CuAl (R-3m, rhombohedral) by PBE (remark: doubtful) → mean magnitude of the group velocity on the Fermi surface 7.656 10⁵ m/s
In2O3 (Fdd2) by MACE-MPA-0 (machine-learned potential) → V/N 12.7 Å^3/atom; vs expt.: In2O3 (R-3c): volume = 12.61 Å³/atom (diffraction)
ordered Si0.75Ge0.25O2 (R-3, rhombohedral), biaxially strained by +3% in the (0001) plane by PBEsol → electron effective mass m* 0.36 m_0
CdHgSeTe (P3m1) by PBE → V/N 33.3 Å^3/atom
K2Br3 (R-3c, rhombohedral) by PBEsol → density of states N(E) averaged over approximately EF ± 0.2 eV 1.014 states/eV per atom
HfZrTaN3 (P21/m, monoclinic) by revPBE → V/N 11.7 Å^3/atom
Sc6SSe4Te4, sheet by LAK (remark: doubtful) → valence band maximum below the vacuum level 5.76 eV
Sb (Pm-3m, cubic), at 6 gigapascals by PET-OMAD-S (machine-learned potential) → V/N 26.3 Å^3/atom; vs expt.: Sb (Pm-3m) at ambient pressure: volume = 31.55 Å³/atom (diffraction)
InGaZnO4 (R3m, rhombohedral), -1% strain applied along the [11-20] axis by PBEsol → calculated band gap 1.13 eV; vs expt.: unstrained InGaZnO4 (R-3m): band gap = 3.27 eV (powder, optical gap)
ordered InP0.125As0.875 (I-42m, tetragonal), ε_biax = +1.5% in the (110) plane, all other strains zero by GFN1-xTB (tight binding) → strain-induced change in total energy 4.472 meV/atom, direction-averaged in-plane stress σip (positive for tension) 1.677 GPa
Ca3AsSb (Pm-3m), +2.4% uniaxial strain along [110] by PET-OMat-S (machine-learned potential) → frequency of the lowest Γ-point optical mode (negative values denote imaginary frequencies) -61.94 1/cm
LaAlO3 (P63/mmc) by PBEsol → V/N 13.4 Å^3/atom; vs expt.: LaAlO3 (Pm-3m): volume = 11.11 Å³/atom (diffraction)
double perovskite Sr2CuWO6 by BLYP (remark: doubtful: the run may have ended in a false, metastable or unconverged electronic or spin state) → magnetic moment 0.00 μB/atom
WSSe, nanosheet, under an in-plane biaxial strain of -2.4% by PET-OMAD-S (machine-learned potential) (remark: without LO-TO splitting) → maximum zone-center phonon frequency (no LO-TO splitting) 424 1/cm
Ti3VSi2Ge2 (Pmmm, orthorhombic), at 8 gigapascals by r2SCAN → frequency of the lowest Γ-point optical mode (negative values denote imaginary frequencies) 78.12 1/cm
FeNiPBr (P3m1) by PBEsol → magnetic moment 0.06 μB/atom
ordered PtGe0.125Si0.875 (Pm, monoclinic), biaxially strained by +3% in the (100) plane by LDA → density of states N(E) averaged over approximately EF ± 0.4 eV 0.291 states/eV per atom
Sr2HfSnO6 (C2/m, monoclinic) by LAK (remark: doubtful) → hole effective mass mh* harmonically averaged over directions 2.063 m_0
HfSeTe, sheet, +3% biaxial strain in its plane by PBEsol (remark: doubtful) → strain-induced change in total energy 14.64 meV/atom
InAlPSb (P-4m2, tetragonal) by r2SCAN → electron effective mass m* 0.10 m_0
ordered RuGe0.5Si0.5 (P4/mmm, tetragonal), biaxially strained by -1% in the (110) plane by MACE-MPA-0 (machine-learned potential) → V/N 13.1 Å^3/atom
Ge2N2O (Cmc21, orthorhombic) by PBE → electron effective mass m* 0.31 m_0
Cu2PBr (P-6m2, hexagonal) by rev-vdW-DF2 → E_f 0.09 eV per atom
K2O6BrCl (R3m, rhombohedral), +2.4% strain applied along the [1-100] axis by PBEsol → hole effective mass mh* harmonically averaged over directions 2.217 m_0, strain-induced change in total energy 0.891 meV/atom, uniaxial normal stress (compression negative) 0.674 GPa
ordered Si0.5Ge0.5 (Ama2, orthorhombic), -1% strain applied along the [010] axis by PBEsol → longest Si–X distance (X = first-shell neighbor) 2.422 Å, mean strain normal to the load axis 0.287 %
HfZrO4 (I41md) by MACE-MPA-0 (machine-learned potential) → frequency of the lowest Γ-point optical mode (negative values denote imaginary frequencies) 73.97 1/cm
ordered Ge0.2Si0.8C (Cm, monoclinic) by GFN1-xTB (tight binding) → V/N 11.5 Å^3/atom
Ba4InNbO8 (C2/m, monoclinic) by PBE → calculated lowest direct band-gap energy E_dir 2.939 eV
TlGaSe2 (I222, orthorhombic) by PBE → E_f -0.34 eV per atom
CdZnS2 (P3m1), +2% uniaxial strain along [11-20] by PET-OMAD-S (machine-learned potential) → strain-induced change in total energy 1.663 meV/atom, uniaxial normal stress (compression negative) 1.208 GPa
1T-PdTe2 by rVV10 → V/N 26.3 Å^3/atom; vs expt.: volume = 23.90 Å³/atom (113 K, diffraction)
Cd3BiPAs2 (P-6m2, hexagonal) by PBEsol → density of states N(E) averaged over approximately EF ± 0.2 eV 0.205 states/eV per atom